Simulation summary

tetragonal Sr₂CaPBi in P4/mmm, #123 / r²SCAN+D4 / computed band gap 0.31 eV
triclinic Ir₄Pt₆Ni₂CuAu₃ in P1, #1, on the lattice of Co4Pt6Ni2CuAu3 / r²SCAN / computed band gap 0.00 eV
BaPd2S4 in P21/m / HSE / computed band gap 1.87 eV
rhombohedral KLaSe₂ in R-3m, #166, on the lattice of KSmSe2 / HSE / computed band gap 2.84 eV
orthorhombic BaLa₂O₄ in Cmcm, #63, +0.75% uniaxial strain along [100] / HSE / computed band gap 3.87 eV
tetragonal ordered PbMgS₀.₅Se₁.₅ in P4mm, #99, at 3 GPa / M06-HF / computed band gap 5.94 eV
rhombohedral CuGeSe₂ in R-3m, #166 / HSE / computed band gap 0.00 eV
monoclinic ordered Sn₀.₅Ge₀.₄Si₀.₁ in Cm, #8 / TPSS / computed band gap 0.00 eV
trigonal Sn₃S₃Se₂Te in P3m1, #156, +1.6% biaxial strain in the (0001) plane / LDA / computed band gap 0.00 eV
Ruddlesden-Popper Sr₂SnO₄ in I4/mmm, #139, -3% uniaxial strain along [110], other dimensions held / HSE / computed band gap 4.81 eV [lab value: unstrained Sr2SnO4 (Cmce): optical gap 4.6 eV (roughly, at an unstated temperature, by optical absorption)]
orthorhombic ordered Hf₂TiSi₀.₅Ge₁.₅ in Amm2, #38, +2.4% uniaxial strain along [100] / HSE / computed band gap 0.00 eV
tetragonal Hf₂Ir₂Co₂InSi in P-4m2, #115 / PBEsol+DMFT / computed band gap 0.00 eV
monoclinic AsCl₃ in P2₁/c, #14, at 8 GPa / HSE06+D3(BJ) / computed band gap 3.74 eV
Au3PS4 in I-42m / HSE12 / computed band gap 1.08 eV
CaSnO3 in I4/mcm / GGA-PBEsol / computed band gap 2.33 eV [lab value: CaSnO3 (orthorhombic perovskite, Pnma): band gap 4.4 eV]
cubic NbCoCu₄ in F-43m, #216 / PBEsol+SOC / computed band gap 0.00 eV
trigonal ordered HfSnS₂.₅Se₁.₅ in P3m1, #156 / HSE06+D3 / computed band gap 1.35 eV
orthorhombic Ga₇P₃As₃Sb in Imm2, #44 / GGA-PBEsol / computed band gap 0.53 eV
SOCl2 in P21/m / HSE06+D3(BJ) / computed band gap 4.61 eV
rhombohedral Ti₅VAlC₃ in R3m, #160, -0.5% uniaxial strain along [0001] / GGA-PBEsol / computed band gap 0.00 eV
tetragonal TiAg in I4₁/amd, #141 / HSE / computed band gap 0.00 eV
orthorhombic Cu₂HfTe₃ in Imm2, #44 / HSE / computed band gap 1.33 eV
triclinic C₂₀H₁₇N₃O₃ in P1, #1, at 1.5 GPa / CAM-B3LYP / computed band gap 6.87 eV
monoclinic Hf₄CoNi₃Si₄ in Pm, #6 / mBEEF / computed band gap 0.00 eV
LuSc3C3 in Cc / RS-DDH+SOC / computed band gap 0.74 eV
hexagonal Co₄PdCu in P-6, #174, +0.8% uniaxial strain along [11-20] / r²SCAN / computed band gap 0.00 eV
monoclinic C₂CuN₂Se₂ in C2/m, #12, at 0.5 GPa / HSE06+D3(BJ) (remark: doubtful) / computed band gap 0.22 eV
monoclinic ordered Au₄AgIn₀.₅Ga₀.₅ in P2/m, #10 / HISS / computed band gap 0.00 eV
1T-NbS₂, +2.4% uniaxial strain along [1-100] / r²SCAN+D3(BJ) / computed band gap 0.00 eV [lab value: unstrained NbS2 (2H, P63/mmc): band gap 0 eV (a metal, no gap)]
tetragonal ordered Si₀.₁₂₅Ge₀.₈₇₅ in P-4m2, #115, -3% uniaxial strain along [001] / M06 / computed band gap 0.88 eV
Cu3Se2 in R32, +2.4% biaxial strain in the (0001) plane / HSE12s / computed band gap 0.00 eV
monoclinic ordered Y₂Se₀.₅Te₂.₅ in C2/m, #12 / SG4 / computed band gap 0.00 eV